Calculated properties

- galaxite (MnAl2O4): RPBE a-axis length 8.339 Å [measured: a = 8.258 Å (galaxite, spinel, 298 K, X-ray diffraction)]
- tetragonal La2O2Te (space group I4/mmm, #139): PBEsol mean atomic volume 22 Å³/atom [measured: volume = 22.26 Å³/atom (diffraction)]
- monoclinic TaCl4 (space group C2/m, #12): HSEsol a-axis length 12.455 Å, b-axis length 6.710 Å, c 8.555 Å, β 131.10 degrees [measured: a = 11.898, b = 6.775, c = 8.145 Å (diffraction cell quoted from ICSD 402406, on the paper's own axes)]
- lawrencite (FeCl2) (space group R-3m): HSEsol m_spin(Fe) 3.59 Bohr magnetons [measured: ordered moment = 4.5 μB (rhombohedral, for Fe, neutron diffraction)]
- tetragonal Nb5Ga3 (space group I4/mcm, #140): vdW-DF3-opt2 mean atomic volume 17 Å³/atom [measured: volume = 16.78 Å³/atom (diffraction)]
- corundum-type Ti2O3 (space group R-3c, #167): revPBE total magnetic moment per atom 0.0 Bohr magnetons per atom
- monoclinic Na6Si3OS8 (space group P2_1/c, #14): PBEsol a-axis length 6.781 Å, b-axis length 14.343 Å, c 17.435 Å, β 112.38 degrees
- alpha-B6O: revTPSS calculated bandgap energy 1.8 eV
- CoP (space group Pnma): r²SCAN+rVV10 a-axis length 4.993 Å, b-axis length 3.251 Å, c 5.530 Å [measured: a = 5.076, b = 3.281, c = 5.599 Å (diffraction, on the paper's own axes)]
- triclinic Tl4Ta2S11 (space group P-1, #2), geometry from r2SCAN plus rVV10 nonlocal correlation: CAM-B3LYP calculated bandgap energy 4.8 eV
- SrBi2Nb2O9 (space group Cmc21): LDA mean atomic volume 13 Å³/atom [measured: volume = 13.53 Å³/atom (diffraction)]
- Cr3Si-type Nb3Al: r²SCAN+D3 mean atomic volume 17 Å³/atom